DFT results

Calculations on AsB$_{2}$N in C2 with HSE06@PBE yield a calculated band gap of 2.39 eV.
Calculations on the (010) surface of Y7Pd2Se2 in Imm2 (15.2 Å film) with HSE06 hybrid DFT yield a calculated band gap of 0.00 eV.
With HSE06 hybrid DFT, we obtain for the (100) Tl2HgSnTe4 surface in I-42m, no. 121 (16.8-Å-thick slab) a calculated band gap of 1.14 eV.
With HISS, we obtain for Ba2In2O5 in C2/m a calculated band gap of 3.98 eV. When Ba2In2O5 (Ima2) is measured, the optical gap is 2.94 eV (at an unstated temperature, by diffuse reflectance spectroscopy, on a polycrystal).
Calculations on the AlZr$_{4}$ (0 0 1) surface in I4/m (6.4 Å thin film) with DFT (PBEsol) yield a calculated band gap of 0.00 eV.
Calculations on Cu$_{2}$LaO$_{2}$SSbSe in Imm2 with DFT (PBEsol) yield a calculated band gap of 1.23 eV.
With HSE06 hybrid DFT, we obtain for the Se$_{4}$SnTl$_{2}$Zn (1 0 0) surface in I$\bar{4}$2m (12.0 Å thin film) a calculated band gap of 1.35 eV.
With DFT (PBEsol), we obtain for Nb4Ru in R-3m a calculated band gap of 0.00 eV.
Calculations on the O$_{4}$STe (1 0 0) surface in Ima2 (9.9 Å thin film) with r2SCAN meta-GGA yield a calculated band gap of 2.24 eV.
Calculations on In2Hf2O7 in C2/m with HSE06 hybrid DFT yield a calculated band gap of 4.28 eV.
Calculations on OSc in R$\bar{3}$m with HISS yield a calculated band gap of 0.00 eV.
Calculations on AsOPTi$_{6}$ in Cm with DFT-LDA yield a calculated band gap of 0.00 eV.
With r2SCAN+rVV10, we obtain for the IrSrZn$_{2}$ (11$\bar{2}$0) surface in R$\bar{3}$m (10.7 Å thin film) a calculated band gap of 0.00 eV.
With HSE06 hybrid DFT, we obtain for CeRuSn in C2/m a calculated band gap of 0.00 eV.
With DFT-LDA, we obtain for a (110) slab of AlGd (roughly 8 Å in thickness, outermost Al sites occupied by Ga) a calculated band gap of 0.00 eV.
Calculations on the (101) surface of LaRu2P2 in I4/mmm (7.5 Å film) with DFT (PBEsol) yield a calculated band gap of 0.00 eV. When bulk LaRu2P2 (I4/mmm) is measured, the band gap is 0 eV (a metal, no gap).
Calculations on Ag$_{2}$CdGeS$_{2}$Se$_{2}$ in Fmm2 with HSE06 hybrid DFT yield a calculated band gap of 1.20 eV.
Calculations on Hg$_{2}$MgMnTe$_{4}$ in P$\bar{4}$m2 with r2SCAN meta-GGA yield a calculated band gap of 0.52 eV.
Calculations on the Ge$_{3}$RhSr (1 0 0) surface in I4mm (6.6 Å thin film) with HSE06 hybrid DFT yield a calculated band gap of 0.00 eV.
With HSE06 hybrid DFT, we obtain for the NbRhSb (1 1 0) surface in F$\bar{4}$3m (4.3 Å thin film) a calculated band gap of 0.32 eV.
With DFT-LDA, we obtain for the AlBInP$_{3}$ (0 1 0) surface in Imm2 (7.4 Å thin film) a calculated band gap of 0.00 eV.
Calculations on Fe$_{8}$Zn in I4/mmm with optPBE-vdW yield a calculated band gap of 0.00 eV.
With vdW-DF3-opt1, we obtain for the GaNi$_{4}$Ta (1 0 0) surface in C2/m (8.5 Å thin film) a calculated band gap of 0.00 eV.
Calculations on the CuHfZr$_{2}$ (1 1 0) surface in P4/mmm (8.9 Å thin film) with HSE06 hybrid DFT yield a calculated band gap of 0.00 eV.
Calculations on Gd2S3-type O$_{3}$Y$_{2}$ in Pnma with HSE06 hybrid DFT yield a calculated band gap of 4.32 eV. As measured, O3Y2 (bixbyite, Ia-3) has a band gap of 5.5 eV.
Calculations on ordered SiSe$_{0.5}$S$_{0.5}$ in P1 with HSE06 hybrid DFT yield a calculated band gap of 0.91 eV.
With DFT-LDA, we obtain for a (110) slab of CuHfPd (roughly 7 Å in thickness, outermost Cu sites occupied by Mn) a calculated band gap of 0.00 eV.
Calculations on the MgPtRhSc (1 1 0) surface in F$\bar{4}$3m (8.9 Å thin film) with MS-B86bl yield a calculated band gap of 0.00 eV.
With DFT-LDA, we obtain for the GeIn$_{2}$N$_{4}$Zn (1 0 0) surface in I$\bar{4}$2m (11.9 Å thin film) a calculated band gap of 0.00 eV.
With evGW0@r2SCAN, we obtain for Ge$_{2}$O$_{5}$Sr in P$\bar{1}$ a calculated band gap of 5.13 eV.
Calculations on Ag$_{2}$S in P2$_{1}$2$_{1}$2$_{1}$ with DFT (PBEsol) yield a calculated band gap of 0.00 eV. Experimentally, Ag2S (P21/c) has a band gap of 0.92 eV.
With HSE06 hybrid DFT, we obtain for O$_{2}$SrZn in P3$_{1}$21 a calculated band gap of 3.86 eV. Experiment gives O2SrZn (Pnma) a band gap of 3.95 eV (nanostructure, optical absorption edge).